Relaxed structures from a DFT study of Cd on Sb's site in Sb2Se3 (Pnma)

They can include metastable forms and reference structures, such as a clean host or a free molecule. Learned potentials proposed many of the starting structures, and made any amorphous part.

A periodic cell (CdSb23Se36, charge -1), relaxed in r2SCAN+rVV10:
60
Lattice="0 0 -11.609 0 -11.9659 0 -12.0115 0 0" pbc="T T T"
Sb -4.232 -8.942 -11.152
Sb -4.276 -4.963 -11.185
Se -10.339 -8.699 -11.123
Se -10.369 -1.329 -11.146
Sb -4.237 -0.979 -11.148
Se -10.493 -5.025 -10.952
Cd -11.342 -10.981 -10.155
Se -6.638 -8.961 -10.129
Se -6.636 -4.978 -10.087
Se -6.643 -1 -10.13
Sb -11.685 -7.007 -9.697
Sb -11.692 -3.024 -9.715
Se -3.491 -10.954 -9.339
Se -3.461 -6.968 -9.346
Se -3.455 -2.97 -9.349
Se -9.645 -10.988 -8.064
Se -9.565 -6.974 -8.002
Se -9.576 -3.017 -8.023
Sb -5.687 -10.927 -7.797
Sb -5.641 -6.931 -7.789
Sb -5.635 -2.963 -7.792
Se -0.717 -8.995 -7.238
Se -0.718 -4.984 -7.165
Se -0.721 -0.987 -7.222
Se -4.476 -8.945 -6.438
Se -4.458 -4.943 -6.427
Se -4.479 -0.937 -6.436
Sb -10.325 -9.048 -6.273
Sb -10.321 -0.973 -6.285
Sb -10.312 -5.015 -6.22
Sb -1.767 -7.014 -5.352
Sb -1.778 -10.964 -5.305
Sb -1.77 -2.944 -5.335
Se -7.531 -11 -5.175
Se -7.528 -7.018 -5.183
Se -7.524 -3.017 -5.186
Se -11.397 -10.974 -4.271
Se -11.419 -7.008 -4.24
Se -11.431 -2.977 -4.208
Sb -6.326 -8.997 -3.852
Sb -6.322 -1.032 -3.854
Sb -6.383 -5.013 -3.787
Se -2.548 -9.006 -3.46
Se -2.561 -4.987 -3.516
Se -2.546 -0.946 -3.453
Se -8.494 -8.974 -2.27
Se -8.575 -4.989 -2.269
Se -8.495 -1 -2.27
Sb -0.346 -8.935 -1.95
Sb -0.39 -4.982 -2.038
Sb -0.323 -1.029 -1.97
Se -5.331 -10.961 -1.5
Se -5.318 -6.959 -1.514
Se -5.324 -3.002 -1.522
Se -1.556 -6.97 -0.59
Se -1.549 -2.983 -0.613
Sb -7.704 -10.972 -0.458
Sb -7.731 -7.005 -0.468
Sb -7.735 -2.975 -0.469
Se -1.382 -10.964 -0.395

A periodic cell (CdSb23Se36, charge +1), relaxed in r2SCAN+rVV10:
60
Lattice="0 0 -11.609 0 -11.9659 0 -12.0115 0 0" pbc="T T T"
Sb -4.245 -8.919 -11.226
Sb -4.272 -4.925 -11.174
Sb -4.281 -0.937 -11.179
Se -10.462 -1.314 -11.061
Se -10.487 -5.224 -10.946
Se -10.342 -9.551 -10.119
Se -6.594 -8.939 -10.135
Se -6.642 -4.975 -10.111
Se -6.647 -0.974 -10.085
Cd -0.185 -11.471 -9.93
Sb -11.721 -3.176 -9.795
Se -3.454 -10.907 -9.393
Se -3.428 -6.951 -9.382
Se -3.465 -2.969 -9.372
Sb -11.661 -7.109 -9.281
Se -9.286 -10.525 -8.177
Se -9.535 -3.055 -8.11
Se -9.449 -6.936 -7.918
Sb -5.625 -10.898 -7.807
Sb -5.581 -6.919 -7.801
Sb -5.628 -2.935 -7.809
Se -0.689 -0.792 -7.616
Se -0.63 -5.075 -7.27
Se -0.618 -8.954 -7.163
Sb -10.376 -0.957 -6.521
Se -4.459 -8.922 -6.388
Se -4.456 -4.926 -6.415
Se -4.482 -0.934 -6.446
Sb -10.227 -4.871 -6.24
Sb -10.23 -8.927 -6.071
Sb -1.717 -6.958 -5.431
Se -7.605 -10.985 -5.25
Sb -1.784 -10.946 -5.33
Sb -1.84 -2.947 -5.258
Se -7.543 -6.983 -5.186
Se -7.556 -3.003 -5.201
Se -11.324 -2.773 -4.565
Se -11.39 -11.003 -4.312
Se -11.405 -6.976 -4.182
Sb -6.445 -8.995 -3.86
Sb -6.409 -1.002 -3.858
Sb -6.37 -4.974 -3.812
Se -2.412 -4.872 -3.553
Se -2.521 -9.017 -3.528
Se -2.517 -1 -3.504
Se -8.555 -4.963 -2.26
Se -8.55 -0.971 -2.258
Se -8.608 -8.973 -2.219
Sb -0.292 -8.94 -2.178
Sb -0.24 -4.992 -1.856
Sb -0.279 -1.037 -1.909
Se -5.367 -10.949 -1.5
Se -5.374 -6.959 -1.546
Se -5.359 -2.957 -1.546
Se -1.464 -6.994 -0.691
Se -1.52 -11.027 -0.629
Se -1.557 -3.011 -0.587
Sb -7.738 -6.936 -0.46
Sb -7.752 -2.947 -0.47
Sb -7.741 -10.946 -0.433

A periodic cell (CdSb23Se36, charge -1), relaxed in r2SCAN+rVV10:
60
Lattice="0 0 -11.609 0 -11.9659 0 -12.0115 0 0" pbc="T T T"
Sb -4.294 -9 -11.306
Sb -4.293 -0.943 -11.297
Sb -4.259 -4.964 -11.084
Se -10.462 -9.015 -10.951
Se -10.507 -5.029 -10.954
Se -10.477 -1.05 -10.944
Se -6.67 -9.036 -10.203
Se -6.667 -0.915 -10.206
Se -6.636 -4.98 -10.052
Sb -11.677 -11.007 -9.624
Sb -11.694 -7.031 -9.617
Sb -11.708 -3.025 -9.613
Se -3.462 -10.958 -9.431
Se -3.456 -6.992 -9.367
Se -3.475 -2.958 -9.356
Se -9.503 -10.983 -8.042
Se -9.524 -6.992 -8.048
Se -9.533 -3.008 -8.05
Sb -5.592 -10.944 -7.831
Sb -5.612 -6.974 -7.814
Sb -5.639 -2.954 -7.795
Se -0.648 -8.976 -7.273
Se -0.639 -4.992 -7.282
Se -0.649 -0.992 -7.28
Se -4.457 -8.962 -6.42
Se -4.511 -4.951 -6.418
Se -4.467 -0.953 -6.418
Sb -10.265 -8.995 -6.237
Sb -10.263 -5.004 -6.234
Sb -10.269 -1.013 -6.238
Sb -1.748 -6.968 -5.354
Sb -1.746 -2.973 -5.361
Sb -1.75 -10.951 -5.34
Se -7.574 -7.017 -5.187
Se -7.582 -2.994 -5.184
Se -7.578 -10.99 -5.143
Se -11.366 -10.97 -4.304
Se -11.372 -6.983 -4.309
Se -11.371 -2.995 -4.314
Sb -6.45 -5.009 -3.834
Sb -6.444 -9.008 -3.733
Sb -6.455 -1.008 -3.74
Se -2.474 -8.951 -3.538
Se -2.513 -4.972 -3.546
Se -2.469 -0.999 -3.543
Se -8.589 -8.999 -2.162
Se -8.592 -4.985 -2.237
Se -8.601 -0.981 -2.161
Sb -0.291 -8.926 -1.982
Sb -0.346 -4.953 -1.976
Sb -0.29 -0.979 -1.98
Se -5.055 -10.957 -1.675
Se -5.404 -6.966 -1.505
Se -5.398 -2.999 -1.501
Cd -7.495 -10.977 -0.553
Se -1.439 -10.933 -0.611
Se -1.531 -6.947 -0.637
Se -1.537 -2.947 -0.638
Sb -7.78 -7.023 -0.43
Sb -7.781 -2.962 -0.441

A periodic cell (CdSb23Se36, charge +1), relaxed in r2SCAN+rVV10:
60
Lattice="0 0 -11.609 0 -11.9659 0 -12.0115 0 0" pbc="T T T"
Sb -4.266 -4.958 -11.213
Sb -4.169 -8.944 -11.107
Sb -4.388 -0.999 -11.063
Se -10.448 -8.963 -11.038
Se -10.49 -4.925 -10.988
Se -10.649 -0.894 -11.023
Se -6.642 -5.052 -10.096
Se -6.532 -8.991 -9.958
Se -6.735 -1.015 -9.949
Sb -11.621 -6.953 -9.669
Sb -11.737 -10.855 -9.616
Sb -11.699 -3.006 -9.533
Se -3.52 -2.916 -9.366
Se -3.456 -11.028 -9.307
Se -3.39 -6.962 -9.335
Se -9.551 -10.897 -8.094
Se -9.476 -6.908 -8.084
Se -9.5 -2.891 -8.077
Sb -5.663 -6.949 -7.952
Sb -5.683 -11.08 -7.842
Sb -5.673 -3.035 -7.651
Se -0.614 -4.882 -7.374
Se -0.646 -8.869 -7.326
Se -0.647 -0.9 -7.317
Se -4.45 -8.974 -6.497
Se -4.411 -4.981 -6.445
Se -4.511 -1.005 -6.373
Sb -10.277 -8.879 -6.273
Sb -10.259 -4.892 -6.27
Sb -10.288 -0.904 -6.25
Sb -1.725 -10.862 -5.4
Sb -1.733 -6.87 -5.357
Sb -1.773 -2.894 -5.391
Se -7.567 -11.022 -5.19
Se -7.581 -7.105 -5.167
Se -7.509 -3.122 -5.196
Se -11.351 -6.875 -4.358
Se -11.39 -2.908 -4.357
Se -11.359 -10.882 -4.343
Sb -6.054 -9.054 -4.283
Sb -6.353 -5.102 -3.847
Sb -6.439 -1.041 -3.75
Se -2.49 -8.841 -3.595
Se -2.507 -4.886 -3.572
Se -2.551 -0.895 -3.607
Se -8.528 -5.221 -2.284
Se -8.693 -1.247 -2.345
Sb -0.359 -8.84 -1.966
Sb -0.354 -4.823 -1.981
Sb -0.398 -0.866 -2.034
Se -7.691 -9.67 -1.699
Se -5.569 -10.781 -1.626
Se -5.418 -3.057 -1.494
Se -5.236 -7.002 -1.389
Se -1.615 -10.817 -0.702
Sb -7.892 -3.227 -0.664
Se -1.576 -2.845 -0.66
Se -1.538 -6.837 -0.638
Sb -7.542 -7.216 -0.221
Cd -8.273 -11.696 -0.075

A periodic cell (CdSb47Se72, charge -1), relaxed in r2SCAN+rVV10:
120
Lattice="0 11.9659 11.609 0 11.9659 -11.609 -12.0115 0 11.609" pbc="T T T"
Se -0.648 10.976 -7.363
Se -0.648 14.928 -7.367
Sb -1.725 12.955 -5.461
Sb -1.743 9.001 -5.436
Sb -6.316 10.947 -3.833
Se -2.556 6.998 -3.56
Se -2.536 10.981 -3.602
Se -2.535 14.927 -3.6
Se -8.498 10.958 -2.279
Sb -0.377 7.029 -2.039
Sb -0.394 10.978 -2.034
Sb -0.39 14.923 -2.035
Sb -0.374 18.869 -2.037
Sb -0.31 3.032 -1.909
Se -5.339 8.963 -1.515
Se -5.356 12.959 -1.504
Se -5.343 16.952 -1.514
Se -1.543 5.034 -0.625
Se -1.544 9.008 -0.632
Se -1.549 12.956 -0.628
Se -1.542 16.894 -0.631
Se -1.541 20.869 -0.628
Sb -7.744 9 -0.461
Sb -7.732 12.955 -0.457
Sb -4.263 6.991 0.431
Sb -4.258 10.967 0.432
Sb -4.26 14.958 0.434
Sb -4.265 18.936 0.431
Se -10.416 10.686 0.493
Se -6.637 6.982 1.501
Se -6.656 10.965 1.47
Se -6.66 14.951 1.468
Cd -11.471 12.959 1.601
Se -3.483 8.985 2.247
Se -3.488 12.959 2.248
Se -3.482 16.935 2.247
Se -3.469 4.991 2.255
Se -3.469 20.929 2.253
Se -9.509 8.921 3.538
Se -9.537 12.953 3.484
Se -9.505 16.986 3.538
Sb -5.654 5.002 3.794
Sb -5.651 8.982 3.825
Sb -5.653 12.963 3.834
Sb -5.648 16.942 3.826
Sb -5.654 20.924 3.793
Se -0.665 7.015 4.371
Se -0.644 10.973 4.369
Se -0.646 14.935 4.369
Se -0.669 18.892 4.369
Se -4.477 2.996 5.157
Se -4.465 6.993 5.167
Sb -10.259 11.005 5.248
Se -4.463 10.974 5.187
Se -4.461 14.946 5.187
Se -4.467 18.927 5.168
Se -4.478 22.925 5.156
Sb -10.26 14.904 5.251
Sb -10.287 6.994 5.385
Sb -10.282 18.915 5.385
Sb -1.74 4.935 6.172
Sb -1.745 8.96 6.31
Sb -1.748 16.947 6.309
Se -7.516 0.99 6.443
Se -7.525 4.984 6.433
Se -7.541 8.978 6.426
Se -7.535 12.956 6.434
Sb -1.756 12.953 6.377
Se -7.537 16.934 6.427
Se -7.525 20.93 6.432
Se -11.375 12.953 7.238
Se -11.4 8.987 7.284
Se -11.395 16.924 7.279
Se -11.384 4.971 7.381
Sb -6.313 2.993 7.768
Sb -6.36 6.98 7.798
Sb -6.354 10.963 7.787
Sb -6.353 14.943 7.793
Sb -6.362 18.928 7.797
Se -2.55 6.937 8.046
Se -2.54 10.981 8.16
Se -2.54 14.926 8.16
Se -8.492 2.989 9.332
Se -8.537 6.988 9.344
Se -8.537 18.927 9.345
Se -8.526 10.963 9.363
Se -8.528 14.948 9.363
Sb -0.309 10.902 9.694
Se -5.356 8.966 10.118
Se -5.351 12.958 10.116
Se -5.357 16.949 10.117
Sb -7.748 4.947 11.149
Sb -7.742 8.952 11.163
Sb -7.736 12.954 11.159
Se -1.387 12.955 11.208
Sb -7.743 16.955 11.162
Se -10.415 3.261 12.101
Sb -4.244 10.964 12.065
Sb -4.243 14.961 12.066
Se -10.458 7.078 12.224
Se -10.462 18.833 12.221
Se -10.462 10.993 12.258
Se -10.46 14.918 12.259
Se -6.638 6.971 13.111
Se -6.629 10.961 13.113
Se -6.63 14.957 13.111
Sb -11.649 5.06 13.492
Sb -11.653 20.855 13.491
Sb -11.643 9.023 13.61
Sb -11.652 12.958 13.636
Sb -11.644 16.891 13.607
Se -3.489 12.96 13.873
Se -9.494 8.982 15.202
Se -9.494 12.953 15.217
Se -9.496 16.93 15.204
Sb -5.672 12.963 15.416
Sb -10.282 10.964 17.022
Sb -10.285 14.948 17.024
Se -11.382 8.97 18.994
Se -11.361 12.955 18.983

A periodic cell (CdSb47Se72, charge +1), relaxed in r2SCAN+rVV10:
120
Lattice="0 11.9659 11.609 0 11.9659 -11.609 -12.0115 0 11.609" pbc="T T T"
Cd -0.26 12.491 -9.892
Se -0.688 11.066 -7.625
Se -0.604 14.981 -7.233
Sb -1.774 8.897 -5.357
Sb -1.778 12.914 -5.325
Sb -6.365 10.945 -3.784
Se -2.526 14.87 -3.557
Se -2.391 7.064 -3.535
Se -2.502 10.921 -3.548
Sb -0.328 3.011 -2.195
Se -8.542 10.943 -2.236
Sb -0.336 14.89 -1.992
Sb -0.386 18.854 -2.022
Sb -0.34 10.947 -1.927
Sb -0.219 6.991 -1.779
Se -5.361 8.948 -1.493
Se -5.382 12.941 -1.473
Se -5.417 16.931 -1.473
Se -1.557 16.839 -0.659
Se -1.416 4.988 -0.628
Se -1.541 8.982 -0.57
Se -1.549 12.898 -0.624
Se -1.597 20.847 -0.606
Sb -7.762 8.959 -0.45
Sb -7.758 12.936 -0.405
Sb -4.262 14.953 0.443
Sb -4.253 6.96 0.455
Sb -4.283 10.951 0.463
Sb -4.292 18.948 0.459
Se -10.516 10.675 0.554
Se -6.634 6.933 1.5
Se -6.658 10.934 1.532
Se -10.393 14.388 1.501
Se -6.626 14.935 1.518
Se -3.456 4.952 2.256
Se -3.485 8.945 2.267
Se -3.468 12.943 2.253
Se -3.471 16.938 2.251
Se -3.502 20.913 2.262
Se -9.299 13.384 3.382
Se -9.525 8.839 3.453
Se -9.429 17.033 3.689
Sb -5.628 4.968 3.815
Sb -5.662 8.941 3.818
Sb -5.647 12.949 3.803
Sb -5.622 16.931 3.846
Sb -5.663 20.927 3.84
Se -0.615 6.924 4.296
Se -0.683 10.951 4.376
Se -0.678 14.916 4.391
Se -0.669 18.83 4.362
Sb -10.382 10.915 5.126
Se -4.487 2.972 5.231
Se -4.488 6.951 5.201
Se -4.503 10.936 5.188
Se -4.457 14.927 5.193
Se -4.456 18.933 5.202
Se -4.48 22.92 5.192
Sb -10.228 6.955 5.264
Sb -10.228 14.96 5.466
Sb -10.273 19.009 5.465
Sb -1.758 4.916 6.234
Sb -1.716 16.957 6.228
Sb -1.78 12.907 6.271
Se -7.586 4.958 6.449
Se -7.595 8.934 6.419
Sb -1.847 8.985 6.395
Se -7.606 12.937 6.389
Se -7.518 16.939 6.446
Se -7.568 0.965 6.451
Se -7.53 20.914 6.456
Se -11.277 9.115 7.025
Se -11.354 12.882 7.206
Se -11.384 4.938 7.389
Se -11.416 16.946 7.38
Sb -6.44 2.97 7.825
Sb -6.407 6.952 7.799
Sb -6.437 10.933 7.767
Sb -6.393 14.909 7.771
Sb -6.329 18.93 7.825
Se -2.586 6.929 8.094
Se -2.571 10.924 8.132
Se -2.558 14.919 8.106
Se -8.612 2.956 9.431
Se -8.561 6.952 9.399
Se -8.571 10.951 9.379
Se -8.547 14.924 9.355
Se -8.521 18.918 9.354
Sb -0.329 10.874 9.743
Se -5.402 8.964 10.124
Se -5.368 12.928 10.124
Se -5.347 16.915 10.09
Se -1.565 12.897 10.991
Sb -7.777 4.979 11.216
Sb -7.78 8.957 11.197
Sb -7.751 12.943 11.177
Sb -7.724 16.924 11.158
Sb -4.294 10.947 12.049
Sb -4.261 14.925 12.031
Se -10.476 14.855 12.225
Se -10.465 18.735 12.166
Se -10.517 6.975 12.339
Se -10.477 10.958 12.27
Se -6.673 6.962 13.123
Se -6.665 10.952 13.132
Se -6.629 14.936 13.097
Sb -11.725 20.738 13.402
Sb -11.68 8.967 13.621
Sb -11.684 12.912 13.617
Sb -11.667 16.826 13.556
Se -3.497 12.951 13.866
Sb -11.672 4.943 13.983
Se -9.506 16.848 15.149
Se -9.509 8.981 15.22
Se -9.523 12.928 15.204
Sb -5.662 12.95 15.473
Sb -10.299 10.957 16.999
Sb -10.288 14.919 17.023
Se -11.434 8.94 18.967
Se -11.422 12.93 18.982

A periodic cell (CdSb23Se36, charge +1), relaxed in r2SCAN+rVV10:
60
Lattice="0 0 -11.609 0 -11.9659 0 -12.0115 0 0" pbc="T T T"
Se -10.323 -8.668 -11.184
Sb -4.279 -4.872 -11.185
Se -10.339 -1.44 -11.157
Sb -4.255 -0.902 -11.19
Sb -4.24 -8.877 -11.122
Se -10.547 -5.089 -10.876
Cd -11.276 -10.998 -10.52
Se -6.645 -0.923 -10.15
Se -6.64 -8.86 -10.148
Se -6.64 -4.909 -10.093
Sb -11.726 -7.104 -9.644
Sb -11.726 -3.022 -9.646
Se -3.448 -10.872 -9.376
Se -3.439 -2.901 -9.371
Se -3.444 -6.887 -9.349
Se -10.358 -11.265 -8.006
Se -9.602 -7.202 -8.011
Se -9.518 -3.199 -7.998
Sb -5.62 -10.871 -7.8
Sb -5.616 -6.832 -7.796
Sb -5.615 -2.883 -7.835
Se -0.22 -0.669 -7.444
Se -0.689 -5.086 -7.185
Se -0.857 -9.001 -7.111
Se -4.42 -0.871 -6.468
Se -4.465 -8.866 -6.438
Se -4.462 -4.836 -6.411
Sb -10.263 -5.268 -6.275
Sb -10.499 -9.129 -6.048
Sb -10.043 -1.492 -5.991
Sb -1.804 -7.031 -5.423
Se -7.567 -10.921 -5.255
Sb -1.841 -10.984 -5.19
Se -7.533 -6.951 -5.206
Sb -1.727 -3.056 -5.167
Se -7.521 -2.905 -5.222
Se -11.436 -7.085 -4.263
Se -11.445 -11.053 -4.161
Se -11.277 -3.105 -4.232
Sb -6.348 -8.945 -3.902
Sb -6.344 -0.914 -3.889
Sb -6.412 -4.988 -3.73
Se -2.594 -9.052 -3.467
Se -2.456 -4.899 -3.479
Se -2.538 -1.073 -3.392
Se -8.507 -8.908 -2.306
Se -8.615 -4.905 -2.272
Se -8.495 -0.918 -2.277
Sb -0.338 -8.982 -2.038
Sb -0.3 -1.087 -1.926
Sb -0.285 -5.021 -1.765
Se -5.337 -6.858 -1.607
Se -5.3 -2.924 -1.558
Se -5.314 -10.877 -1.521
Se -1.618 -6.978 -0.674
Se -1.42 -11.026 -0.51
Sb -7.692 -10.876 -0.503
Sb -7.724 -6.926 -0.512
Se -1.529 -3.035 -0.503
Sb -7.692 -2.892 -0.475

A periodic cell (CdSb23Se36, charge +1), relaxed in r2SCAN+rVV10 with forces of up to 0.15 eV/Å left:
60
Lattice="0 0 -11.609 0 -11.9659 0 -12.0115 0 0" pbc="T T T"
Sb -4.243 -8.913 -11.288
Sb -4.233 -0.946 -11.281
Se -10.357 -8.745 -11.08
Sb -4.223 -4.941 -11.114
Se -10.475 -4.887 -11.022
Se -10.441 -0.934 -10.851
Se -6.609 -8.933 -10.17
Se -6.665 -4.958 -10.235
Se -6.589 -0.954 -10.163
Cd -11.749 -10.766 -9.946
Sb -11.649 -6.952 -9.733
Sb -11.666 -2.897 -9.679
Se -3.349 -10.928 -9.507
Se -3.485 -6.93 -9.391
Se -3.467 -2.963 -9.393
Se -9.502 -6.915 -8.074
Sb -5.533 -10.905 -8.034
Se -9.564 -2.987 -8.012
Sb -5.659 -6.923 -7.785
Sb -5.659 -2.921 -7.817
Se -0.469 -9.297 -7.713
Se -8.621 -11.052 -7.402
Se -0.703 -4.961 -7.242
Se -0.666 -0.966 -7.235
Se -4.502 -8.925 -6.499
Se -4.543 -0.923 -6.475
Se -4.487 -4.914 -6.445
Sb -10.314 -8.92 -6.324
Sb -10.29 -5.013 -6.286
Sb -10.349 -1.141 -6.073
Sb -1.772 -2.948 -5.482
Sb -1.779 -10.968 -5.354
Sb -1.848 -6.899 -5.328
Se -7.551 -6.967 -5.209
Se -7.56 -3.003 -5.224
Se -7.886 -10.98 -5.124
Se -11.414 -7.054 -4.437
Se -11.418 -10.922 -4.303
Se -11.447 -3.008 -4.284
Sb -6.345 -8.854 -3.799
Sb -6.383 -4.982 -3.846
Sb -6.405 -1.095 -3.816
Se -2.505 -5.002 -3.589
Se -2.499 -0.93 -3.556
Se -2.567 -8.939 -3.521
Se -8.55 -8.982 -2.314
Se -8.574 -4.961 -2.296
Se -8.578 -0.946 -2.278
Sb -0.351 -8.909 -2.035
Sb -0.282 -0.945 -2.035
Sb -0.328 -4.969 -1.936
Se -5.39 -6.994 -1.684
Se -5.412 -2.923 -1.645
Se -5.361 -10.938 -1.515
Se -1.529 -2.961 -0.708
Se -1.447 -10.917 -0.587
Se -1.555 -6.924 -0.617
Sb -7.78 -6.999 -0.524
Sb -7.777 -2.996 -0.496
Sb -7.748 -10.958 -0.449

A periodic cell (CdSb23Se36, charge +1), relaxed in r2SCAN+rVV10 with forces of up to 0.10 eV/Å left:
60
Lattice="0 0 -11.609 0 -11.9659 0 -12.0115 0 0" pbc="T T T"
Sb -4.283 -4.959 -11.172
Sb -4.239 -8.939 -11.106
Se -10.434 -1.265 -11.113
Sb -4.227 -0.989 -11.127
Se -11.389 -9.573 -10.985
Se -10.588 -5.176 -10.987
Se -6.639 -4.972 -10.053
Se -6.613 -0.963 -10.096
Se -6.607 -8.98 -10.039
Sb -11.776 -3.088 -9.882
Sb -0.035 -6.988 -9.608
Cd -11.433 -11.545 -9.269
Se -3.4 -10.947 -9.343
Se -3.465 -6.961 -9.32
Se -3.452 -2.954 -9.346
Se -9.636 -7.103 -8.264
Se -9.525 -3.01 -8.161
Se -9.264 -10.9 -7.928
Sb -5.578 -10.926 -7.759
Sb -5.659 -6.931 -7.736
Sb -5.616 -2.935 -7.741
Se -0.699 -4.993 -7.376
Se -0.581 -0.928 -7.321
Se -0.665 -8.979 -7.231
Sb -10.236 -5.003 -6.525
Se -4.472 -8.914 -6.378
Se -4.468 -4.933 -6.395
Se -4.42 -0.965 -6.372
Sb -10.209 -8.981 -6.299
Sb -10.18 -1.028 -6.279
Sb -1.755 -6.967 -5.511
Sb -1.72 -10.96 -5.397
Se -7.589 -6.996 -5.203
Se -7.54 -2.984 -5.162
Se -7.467 -11.001 -5.114
Sb -1.796 -2.956 -5.15
Se -11.338 -10.938 -4.313
Se -11.429 -6.875 -4.339
Se -11.336 -2.956 -4.311
Sb -6.407 -8.975 -3.768
Sb -6.426 -5.008 -3.811
Sb -6.284 -1.02 -3.794
Se -2.525 -8.945 -3.621
Se -2.539 -4.909 -3.528
Se -2.452 -0.893 -3.42
Sb -0.244 -8.719 -2.406
Se -8.588 -8.942 -2.202
Se -8.571 -4.985 -2.202
Se -8.478 -0.998 -2.23
Sb -0.335 -4.927 -1.972
Sb -0.109 -0.998 -2.038
Se -5.396 -10.922 -1.492
Se -5.322 -3 -1.472
Se -5.391 -6.952 -1.441
Se -1.571 -6.904 -0.751
Se -1.504 -2.892 -0.658
Se -1.155 -10.64 -0.562
Sb -7.761 -10.961 -0.427
Sb -7.761 -6.942 -0.387
Sb -7.71 -2.956 -0.403

A periodic cell (CdSb23Se36, charge +1), relaxed in HSE06 with forces of up to 0.11 eV/Å left:
60
Lattice="0 0 -11.609 0 -11.9659 0 -12.0115 0 0" pbc="T T T"
Sb -4.266 -8.918 -11.228
Sb -4.279 -4.917 -11.182
Sb -4.29 -0.944 -11.194
Se -10.478 -1.325 -11.06
Se -10.502 -5.224 -10.941
Se -10.359 -9.542 -10.057
Se -6.592 -8.945 -10.145
Se -6.623 -4.974 -10.131
Se -6.626 -0.976 -10.107
Cd -0.167 -11.485 -9.931
Sb -11.694 -3.18 -9.794
Se -3.479 -10.92 -9.426
Se -3.449 -6.947 -9.417
Se -3.474 -2.97 -9.403
Sb -11.63 -7.091 -9.268
Se -9.304 -10.5 -8.142
Se -9.565 -3.062 -8.097
Se -9.456 -6.944 -7.883
Sb -5.594 -10.901 -7.812
Sb -5.547 -6.916 -7.816
Sb -5.591 -2.937 -7.823
Se -0.693 -0.793 -7.608
Se -0.621 -5.078 -7.259
Se -0.597 -8.935 -7.137
Sb -10.399 -0.974 -6.518
Se -4.49 -0.936 -6.454
Se -4.462 -8.921 -6.41
Se -4.459 -4.926 -6.426
Sb -10.247 -4.873 -6.24
Sb -10.236 -8.928 -6.067
Sb -1.692 -6.948 -5.438
Sb -1.771 -10.942 -5.329
Sb -1.817 -2.934 -5.268
Se -7.604 -10.986 -5.224
Se -7.54 -6.981 -5.167
Se -7.555 -3.008 -5.188
Se -11.324 -2.752 -4.582
Se -11.398 -11.013 -4.339
Se -11.417 -6.977 -4.201
Sb -6.472 -8.995 -3.847
Sb -6.407 -4.976 -3.797
Sb -6.446 -1.008 -3.839
Se -2.526 -9.017 -3.568
Se -2.376 -4.864 -3.576
Se -2.479 -0.995 -3.519
Se -8.572 -8.972 -2.2
Sb -0.333 -8.94 -2.212
Se -8.536 -4.966 -2.225
Se -8.539 -0.972 -2.224
Sb -0.263 -4.989 -1.874
Sb -0.299 -1.037 -1.901
Se -5.38 -10.95 -1.482
Se -5.388 -6.958 -1.526
Se -5.384 -2.96 -1.519
Se -1.455 -6.989 -0.714
Se -1.519 -11.032 -0.642
Se -1.541 -3.019 -0.602
Sb -7.718 -6.938 -0.45
Sb -7.746 -2.952 -0.46
Sb -7.727 -10.948 -0.426

A periodic cell (CdSb23Se36, charge -1), relaxed in HSE06:
60
Lattice="0 0 -11.609 0 -11.9659 0 -12.0115 0 0" pbc="T T T"
Sb -4.244 -8.934 -11.171
Sb -4.283 -4.961 -11.203
Sb -4.247 -0.977 -11.165
Se -10.346 -8.697 -11.102
Se -10.382 -1.325 -11.13
Se -10.485 -5.023 -10.95
Cd -11.329 -10.983 -10.145
Se -6.615 -8.966 -10.14
Se -6.609 -4.976 -10.107
Se -6.618 -0.997 -10.144
Sb -11.649 -6.994 -9.68
Sb -11.655 -3.032 -9.698
Se -3.53 -10.951 -9.381
Se -3.49 -6.971 -9.379
Se -3.488 -2.97 -9.382
Se -9.651 -10.985 -8.037
Se -9.577 -6.976 -7.972
Se -9.59 -3.026 -7.99
Sb -5.647 -10.929 -7.795
Sb -5.611 -6.929 -7.801
Sb -5.607 -2.96 -7.802
Se -0.709 -8.978 -7.218
Se -0.716 -1.005 -7.193
Se -0.717 -4.981 -7.146
Se -4.481 -8.941 -6.452
Se -4.465 -4.943 -6.45
Se -4.486 -0.947 -6.445
Sb -10.337 -9.055 -6.27
Sb -10.331 -0.972 -6.289
Sb -10.332 -5.022 -6.214
Sb -1.758 -10.959 -5.305
Sb -1.745 -7.004 -5.347
Sb -1.755 -2.948 -5.328
Se -7.523 -11.002 -5.15
Se -7.521 -7.018 -5.162
Se -7.518 -3.015 -5.166
Se -11.404 -10.976 -4.287
Se -11.427 -7.009 -4.256
Se -11.44 -2.979 -4.232
Sb -6.356 -9.001 -3.836
Sb -6.407 -5.013 -3.783
Sb -6.352 -1.034 -3.836
Se -2.564 -4.988 -3.55
Se -2.539 -9.005 -3.49
Se -2.537 -0.942 -3.482
Se -8.472 -8.972 -2.239
Se -8.535 -4.991 -2.239
Se -8.474 -1.004 -2.24
Sb -0.424 -4.977 -2.064
Sb -0.381 -8.928 -1.962
Sb -0.356 -1.033 -1.983
Se -5.35 -10.962 -1.486
Se -5.345 -6.956 -1.498
Se -5.351 -3.004 -1.5
Se -1.544 -6.96 -0.608
Se -1.537 -2.988 -0.628
Sb -7.692 -10.977 -0.45
Sb -7.719 -7.009 -0.453
Sb -7.725 -2.975 -0.457
Se -1.374 -10.965 -0.423
